Sc3ZrCo3Pd4Sn4 in R3m by DFT-PBEsol -> largest atom-resolved magnetic moment 1.12 Bohr magnetons, saturation magnetization 0.00 T, magnitude of the spin polarization at the Fermi level 0.00 %, FM stabilisation energy against the most favourable competing order -39 meV per magnetic atom
MgFeGe in P4/nmm by DFT (r2SCAN) -> volume 16.0 Å3/atom
BaTiS3 in Cc, gap: own, wavelength: 589, thickness: 500 by DFT (r2SCAN) -> calculated optical absorption edge minus bandgap 0.37 eV, calculated Kane energy at the minimum direct band gap 0.01 eV, n(589 nm) 3.27, optical anisotropy Δn (589 nm) 0.977 [experiment: BaTiS3 (P63/mmc): refractive index = 2.61 (in the basal plane, polarised FTIR with ellipsometry); BaTiS3 (P63cm): size of the birefringence = 0.8 (at 4000 nm, polarised FTIR reflectance with ellipsometry)]
In3Al2N5 in P21 by DFT (r2SCAN) -> net magnetization 0.00 μ_B/atom
CoB in I41/amd by DFT (r2SCAN) -> theoretical density 7.55 g/cm3, energy relative to competing phases 36 meV per atom, crystal binding energy relative to isolated atoms 5.71 eV per atom, total density of states (TDOS) at EF 0.38 per eV per atom [experiment: CoB (Pnma): density = 7.32 g/cm³ (theoretical density)]
YCo2Cu3 in Cmmm by DFT-PBEsol (remark: the magnetic order is undecided) -> net magnetization 0.00 μ_B/atom
Mg5CrAs4 in P21/c by r2SCAN+rVV10 -> largest atom-resolved magnetic moment 3.66 Bohr magnetons, saturation magnetization 0.23 T, FM stabilisation energy against the most favourable competing order 2 meV per magnetic atom
BaBeSiO4 in P63 by diffusion Monte Carlo on cohesion (with LDA's fixed nodes) -> E_coh (DMC) 6.28 eV per atom